First-principles data

Zn3SSeTe (#156) (-0.75% biaxial strain in the (0001) plane) was studied in HSE06@PBE, where its calculated minimum vertical band gap equals 1.078 eV.
Within GGA-PBEsol, Hg2AsBr (#156) is found to have a crystallographic density Dx of 8.464 g/cm³, an average distance from each atom to its closest neighbor of 2.743 Å, a lattice parameter a of 4.126 Å, a cell parameter along the c axis of 7.399 Å and a mean first-shell distance at the Br site of 2.720 Å.
Within GGA-PBEsol, PbSiCSn (#156) is found to have a mean atomic volume of 21.5 Å^3/atom.
Within SevenNet-0 (machine-learned potential), ordered Hf0.5Zr0.5C (#123) (+1% uniaxial strain along [001]) is found to have an E_strained − E_unstrained of 1.891 meV/atom and a uniaxial stress σ (positive in tension) of 4.637 GPa.
Within GGA-PBE, LaBiLu2O6 (#6) is found to have a mean bond length between the Bi site and its 7 nearest neighbours of 2.480 Å.
Within GGA-PBE, strontium zirconate (SrZrO3) (#74) (-0.8% biaxial strain in the (001) plane) is found to have a lattice parameter a of 5.810 Å, a b lattice parameter of 8.158 Å, a cell parameter along the c axis of 5.895 Å, a crystallographic density Dx of 5.392 g/cm³, an average distance from each atom to its closest neighbor of 2.182 Å and a d_min(Zr–first shell) of 2.096 Å. As measured, unstrained SrZrO3 (Pnma) has a density of 5.45 g/cm³.
Within GGA-PBE, ordered Sn0.25Si0.75O2 (#71) (remark: without LO-TO splitting) is found to have a maximum zone-center phonon frequency (no LO-TO splitting) of 886 cm^-1.
MgSiN2 (P3m1) (at 12 GPa) was studied in GGA-PBEsol (remark: without LO-TO splitting), where its maximum zone-center phonon frequency (no LO-TO splitting) equals 1087 cm^-1. In experiments on MgSiN2 (wurtzite-derived orthorhombic, Pna21) at ambient pressure, the highest zone-centre phonon is 1026 cm⁻¹ (powder, Raman).
H4MgZnO4 (C2/m) (+0.75% uniaxial strain along [010]) was studied in PET-OMat-S+D3(BJ) (machine-learned potential), where its E_strained − E_unstrained equals 0.191 meV/atom and its uniaxial stress σ (positive in tension) equals 1.004 GPa.
Within vdW-DF, PdCuNiSn (F-43m) is found to have a mean atomic volume of 15.9 Å^3/atom.
Within GGA-PBE, sodium oxide (Na2O) (#224) is found to have a calculated minimum vertical band gap of 0.674 eV.
Within GGA-PBE, Cd2Al (I4/mmm) is found to have a mean atomic volume of 20.9 Å^3/atom.
Within MACE-MPA-0 (machine-learned potential), Li2ZrWO6 (R3) (-0.5% biaxial strain in the (0001) plane) is found to have an E_strained − E_unstrained of 0.384 meV/atom and an average of the two in-plane principal stresses (tension taken as positive) of -1.075 GPa.
Sc2InAlO6 (#146) (-1% biaxial strain in the (0001) plane) was studied in LDA (remark: doubtful), where its harmonic average of the effective mass of holes over crystal directions equals 1.800 m_0.
In2Ga3AuBi6 (#156) was studied in LDA, where its mean atomic volume equals 32.4 Å^3/atom.
2H-tungsten ditelluride (-0.75% uniaxial strain along [1-100]) was studied in GW (G₀W₀@LDA), where its calculated minimum vertical band gap equals 1.334 eV.